DFT results

formula  symmetry  system  method  volume per atom [A^3/atom]  measured
Sc3AlO6  R-3  -  DFT-r2SCAN  11.0  -
hexagonal CsTlI4  P6_222, hexagonal  -  DFT-PBE  75.6  -
BeB3  Ima2  -  DFT-r2SCAN  8.3  -
monoclinic FeThI4Cl2  C2/m, monoclinic  -  r2SCAN+U  43.2  -
monoclinic OsAsTe  P2_1/c, monoclinic  ISPIN = 1  DFT-r2SCAN  20.1  -
monoclinic CsSn2IrS6  C2/m, monoclinic  -  DFT-PBE  30.5  -
orthorhombic K3AuGe4  Pmmn, orthorhombic  -  r2SCAN+rVV10  29.6  volume 30.13 Å³/atom (diffraction)
Sr2FeNbO6  Cmmm  -  r2SCAN+U  12.7  -
rhombohedral sodium thioantimonate (Na3SbS4)  R3c, rhombohedral  -  DFT-r2SCAN  23.8  Na3SbS4 (P-421c): volume 23.39 Å³/atom (diffraction)
hexagonal GdPtAs  P6_3/mmc, hexagonal  -  DFT-r2SCAN  20.6  -
trigonal CsCuCl2  P3_221, trigonal  -  r2SCAN+rVV10  29.8  -
Li4MgP2  Pmm2  -  LAK  15.3  -
orthorhombic silver(I) selenide (Ag2Se)  Cmcm, orthorhombic  ISPIN = 1  DFT-r2SCAN  22.9  Ag2Se (P212121): volume 19.80 Å³/atom (diffraction)
NaCu2SiO4  I-42m  -  DFT-r2SCAN  10.7  -
Sr2Mn3O8  C2/m  -  r2SCAN+U  12.5  -
orthorhombic BaFe2OSe2  Pmmn, orthorhombic  -  DFT-r2SCAN  22.7  -